Calculated properties

| formula | symmetry | system | theory | remark | result | measured |
|---|---|---|---|---|---|---|
| Zr4CoNi3 | Pmm2 | Hf dopant on a Zr site (Hf_Zr) (next to 4 Co and 3 Ni), 1 out of 16 | r2SCAN | - | lattice constant a 3.244 Å; lattice constant b 4.056 Å; lattice constant c 9.942 Å; mean distance from the doped site to its 7 nearest neighbours 2.690 Å; change in volume per atom -0.210 % | - |
| Ta2AlC MAX phase | - | - | r2SCAN | - | lattice constant a 3.076 Å; lattice constant c 13.93 Å | a = 3.07, c = 13.8 Å (MAX phase) |
| SrAu2ZnGa | I-4m2 | Cd substituting for Ga, 1 in 5 | r2SCAN | - | lattice constant a 4.372 Å; lattice constant c 11.43 Å; mean distance from the doped site to its 4 nearest neighbours 2.768 Å; change in volume per atom 1.231 % | - |
| Ru2RhCoAl4 | R3m | - | PBEsol | - | lattice constant a 4.159 Å; lattice constant c 20.38 Å; density 7.700 g/cm³; mean distance to the nearest neighbour 2.508 Å; shortest distance between two atoms 2.476 Å | - |
| 2H-molybdenum ditelluride | P63/mmc | Lu dopant on a Mo site (Lu_Mo), 1 out of 8 | r2SCAN+rVV10 | - | lattice constant a 3.593 Å; lattice constant c 14.10 Å; mean distance from the doped site to its 6 nearest neighbours 2.881 Å; change in volume per atom 2.284 % | - |
| HfNb5C4 | C2/m | - | r2SCAN | - | lattice constant a 13.79 Å; lattice constant b 3.157 Å; lattice constant c 6.335 Å; density 8.586 g/cm³; mean distance to the nearest neighbour 2.197 Å; β of the conventional cell 104.3 ° | - |
| BaAg2IrF8 | P2/m | - | r2SCAN | - | lattice constant a 4.437 Å; lattice constant b 7.722 Å; lattice constant c 5.519 Å | - |
| TiCoNiZn | I-4m2 | Mn dopant on a Co site (Mn_Co), 1 out of 8 | r2SCAN | - | lattice constant a 3.947 Å; lattice constant c 6.205 Å; mean distance from the doped site to its 12 nearest neighbours 2.609 Å; change in volume per atom 0.306 % | - |
| NbSi3C4 | Pm | - | r2SCAN | - | lattice constant a 5.522 Å; lattice constant b 3.123 Å; lattice constant c 10.48 Å | - |
| PbSnSSe | P21/m | P dopant on a Se site (P_Se), 1 out of 8 | r2SCAN | - | lattice constant a 7.298 Å; lattice constant b 4.215 Å; lattice constant c 7.335 Å; mean distance from the doped site to its 6 nearest neighbours 2.876 Å; change in volume per atom -3.557 % | - |
| Ti2In5 | P4/mbm | Nb dopant on a Ti site (Nb_Ti), 1 out of 8 | r2SCAN | - | lattice constant a 10.03 Å; lattice constant c 2.990 Å; mean distance from the doped site to its 12 nearest neighbours 3.018 Å; change in volume per atom 0.034 % | - |
| MoN | P63/mmc | Zn substituting for Mo (site 1 of 2), 1 in 16 | r2SCAN | - | lattice constant a 2.847 Å; lattice constant c 11.40 Å; mean distance from the doped site to its 6 nearest neighbours 2.251 Å; change in volume per atom 0.111 % | - |
| copper molybdate-III | - | Hf dopant on a Cu site (Hf_Cu), 1 out of 4 | r2SCAN | not the ground state | lattice constant a 4.731 Å; lattice constant b 4.898 Å; lattice constant c 5.790 Å; mean distance from the doped site to its 4 nearest neighbours 2.033 Å; change in volume per atom 0.504 % | - |
| CsAg3Se2 | C2/m | - | HSE06 | - | lattice constant a 16.91 Å; lattice constant b 4.480 Å; lattice constant c 9.285 Å; density 6.298 g/cm³; mean distance to the nearest neighbour 2.799 Å; β of the conventional cell 112.9 ° | a = 16.742, b = 4.441, c = 9.097 Å (diffraction, on the paper's own axes) |
| Ta5Ga2Si | Fmmm | - | r2SCAN | - | lattice constant a 9.360 Å; lattice constant b 9.360 Å; lattice constant c 11.96 Å | - |
| Sc2AlN | P63/mmc | - | r2SCAN | - | lattice constant a 3.204 Å; lattice constant c 14.51 Å | - |